PET-MAD-S 1.6 (machine-learned potential) run on BiF₃ (No. 63) finished: volume = 13.5 Å³ per atom [experiment: BiF3 (Fm-3m): volume = 12.10 Å³/atom (295 K, diffraction)]
PBEsol run on Mn₂Cu₂Ca₃Sb₄ (No. 164) finished: density of states within about 0.4 eV of the Fermi level = 0.330 states/eV per atom, largest spin moment on one atom = 3.769 μB
r2SCAN+SOC run on TiCs₂ClBr₅ (100) (No. 107), 14.9-Å-thick slab (remark: doubtful: it includes the strain energy of another functional's geometry) finished: surface energy = 0.10 J/m²
PBEsol run on VCa₂O₄ (010) (No. 55), 9.2-Å-thick slab finished: net magnetic moment = 0.14 μB per atom
TASK run on LaAuZn2In (I-4m2) finished: density of states within about 0.2 eV of the Fermi level = 0.559 states/eV per atom
PBEsol run on Zr4Pt4SiGe3 (Pm) finished: volume = 16.6 Å³ per atom
HLE16 run on 16H polytype of CdI₂ (No. 186), two-dimensional crystal, layer count 2 finished: ionization potential = 8.06 eV
r2SCAN+D3(BJ) run on TaBSe (No. 166), two-dimensional crystal, 1-layer slab finished: cleavage energy = 0.59 J/m²
LDA run on La2PbI2 (R-3m), sheet, 1 layer finished: cleavage energy = 0.12 J/m²
HSE06 run on CoLaPoO₆ (112̄0) (No. 149), 10.4-Å-thick slab finished: ionization potential = 6.81 eV
HISS run on GaZn₂AuBa (No. 42) finished: density of states within about 0.4 eV of the Fermi level = 0.398 states/eV per atom
vdW-DF3-opt1 run on Au₃Ni (No. 123) finished: density of states within about 0.2 eV of the Fermi level = 0.524 states/eV per atom, mean Fermi velocity = 5.556 10⁵ m/s
PBEsol run on Sr6N2OF3 (C2/m), (010) surface, 5.6 Å film (remark: doubtful: the average over energy may be far from the value at the Fermi level itself, and can even change the other way) finished: density of states within about 0.2 eV of the Fermi level = 0.223 states/eV per atom
optB88-vdW run on Al₃Ga₂In₂P₇ (No. 160) finished: computed widest gap near the Fermi level = 1.006 eV, computed gap between filled and empty levels = 1.006 eV
BLYP run on Zr₃CP (100) (No. 63), 5.2-Å-thick slab (remark: doubtful: it includes the strain energy of another functional's geometry) finished: surface energy = 1.99 J/m²
r²SCAN run on L12 SnNi3 (Pm-3m) finished: volume = 12.6 Å³ per atom [experiment: volume = 13.03 Å³/atom (diffraction)]
PBEsol run on Cd₄SiSe₆ (No. 9) finished: computed widest gap near the Fermi level = 0.776 eV, computed gap between filled and empty levels = 0.776 eV [experiment: band gap = 1.95 eV (monoclinic)]
r2SCAN+rVV10 run on Ga₄CaO₇ (No. 15), Pb substitutional on Ga (site 2 of 2), on 1 of 8 sublattice sites finished: computed widest gap near the Fermi level = 1.514 eV, computed gap between filled and empty levels = 0.187 eV
r²SCAN run on RuBa₂NaO₆ (110) (No. 225), 11.6-Å-thick slab finished: net magnetic moment = 0.10 μB per atom
r²SCAN run on Nb₄Ta (001) (No. 87), 6.5-Å-thick slab finished: mean distance to the nearest neighbour = 2.651 Å, distance between the film's outermost nuclei = 4.808 Å, shortest distance between two atoms = 2.623 Å
MS1 run on GaNa₄I₅ (100) (No. 12), 13.1-Å-thick slab finished: computed band gap = 3.29 eV
HSE06 run on AgPd₃Ca₂As₄ (No. 115), Cd substitutional on Ag, on 1 of 4 sublattice sites finished: density of states within about 0.4 eV of the Fermi level = 0.287 states/eV per atom
HSE06 run on Zn₄PdPt (100) (No. 12), 4.1-Å-thick slab (remark: doubtful) finished: work function = 3.37 eV
PBEsol run on Ga₃AuPd₄Sr₂ (No. 115), neutral Sr-site vacancy, 30-site supercell, all Δμ = 0 relative to the elemental phases finished: formation energy = 3.53 eV